Computed values

compound & symmetry & case & functional & result & experimental value \\
\hline
WMoS4 & - & 2D sheet, in-plane strain: +1.5%, biaxial & CHGNet 0.3.0+D3(BJ) (machine-learned potential) & energy relative to the unstrained cell 5.961 meV/atom; mean in-plane stress, positive in tension 2.086 N/m & - \\
tetragonal BiIn & P4/mmm & - & PET-OMAD-S (machine-learned potential) & volume 28.4 Å³ per atom & BiIn (P4/nmm): volume 29.88 Å³/atom (diffraction) \\
GeSi2N4 & P21/m & - & PBE & electron effective mass 0.42 electron masses & - \\
monoclinic PtNi2 & P21/m & magnetic ordering: ferromagnetic & r²SCAN & calculated band gap 0.00 eV & - \\
C15 ScAl2 & - & - & LDA & volume 17.3 Å³ per atom & - \\
monoclinic TiRuO4 & P21/c & +3% equibiaxial strain in (010), other strain components zero & PBE & density of states within about 0.4 eV of the Fermi level 0.666 states/eV per atom; spin polarisation near the Fermi level -19.97 %; largest spin moment on one atom 0.375 μB; mean in-plane stress, positive in tension 14.45 GPa & - \\
trigonal Ba3SrNb2O9 & P-3m1 & [1-100]–[11-20] shear strain: +4.5% & PBE & mean distance to the nearest neighbour 2.167 Å; shortest distance from Ba to its first shell of neighbours 2.779 Å; longest distance from Ba to its first shell of neighbours 3.075 Å & - \\
monoclinic GaAlO3 & - & - & LDA & lattice constant a 11.91 Å; lattice constant b 2.939 Å; lattice constant c 5.683 Å; density 4.982 g/cm³; mean distance to the nearest neighbour 1.832 Å; β of the conventional cell 104.2 ° & - \\
rhombohedral Li2TaNbO6 & R-3 & - & MACE-MPA-0 (machine-learned potential) & volume 11.0 Å³ per atom & - \\
hexagonal CdGeN2 & P-6m2 & - & rev-vdW-DF2 & density of states within about 0.2 eV of the Fermi level 0.574 states/eV per atom & - \\
hexagonal LaZn3Si2 & P6/mmm & initial space group P6/mmm & MACE-MPA-0 (machine-learned potential) & volume 18.2 Å³ per atom & - \\
Cd7ZnSe8 & P3m1 & +3.6% shear strain between [11-20] and [0001] & PBEsol & calculated smallest direct gap 0.507 eV & - \\
Y2Ni2SiTe & R3m & - & PET-OMat-S (machine-learned potential) & bulk modulus 85 GPa & - \\
rhombohedral In4PAs2Sb & R3m & - & SevenNet-l3i5 (machine-learned potential) & formation energy -0.18 eV per atom & - \\
cubic HfRh3 & Pm-3m & - & PET-MAD-S 1.6 (machine-learned potential) & volume 15.0 Å³ per atom & volume 14.96 Å³/atom (diffraction) \\
ferroelectric orthorhombic ZrO2 & - & +2.4% uniaxial deformation along [100] & r²SCAN & lattice constant a 5.415 Å; lattice constant b 5.043 Å; lattice constant c 5.082 Å; density 5.898 g/cm³; mean distance to the nearest neighbour 2.066 Å; shortest distance from Zr to its first shell of neighbours 2.036 Å & ZrO2 (Pca21): a = 5.26, b = 5.068, c = 5.077 Å (diffraction, on the paper's own axes); unstrained ZrO2 (phase not stated): density 5.68 g/cm³ (powder, 298 K) \\
LaFe3Si2 & P6/mmm & +2.4% biaxial strain in the (0001) plane & rSCAN & magnetic moment 0.00 μB per atom & - \\
tetragonal CrN & I4/mmm & -0.5% isotropic strain within the (001) plane & PBEsol & magnetic moment 0.00 μB per atom & - \\
monoclinic VCuBr2F & P2/m & - & LDA & density of states within about 0.2 eV of the Fermi level 0.545 states/eV per atom; spin polarisation near the Fermi level 99.40 %; largest spin moment on one atom 2.942 μB & - \\
cubic InS & Fm-3m & - & PBE+D3(BJ) & density of states within about 0.2 eV of the Fermi level 0.493 states/eV per atom & - \\
tetragonal NaAg2NbS4 & I-42m & - & SevenNet-l3i5 (machine-learned potential) & volume 25.5 Å³ per atom & - \\
monoclinic FeTaO4 & P2/c & - & LAK & calculated band gap 1.77 eV & - \\
C14 TiZn2 & P63/mmc & +1.5% biaxial strain in the (0001) plane & PBEsol & volume 14.7 Å³ per atom & unstrained TiZn2 (P63/mmc): volume 15.19 Å³/atom (diffraction) \\
cubic MgSc2N2F2 & F-43m & - & r²SCAN & density 3.260 g/cm³; mean distance to the nearest neighbour 2.051 Å; lattice constant a 9.023 Å; mean distance from the Sc site to its 3 nearest neighbours 2.057 Å & - \\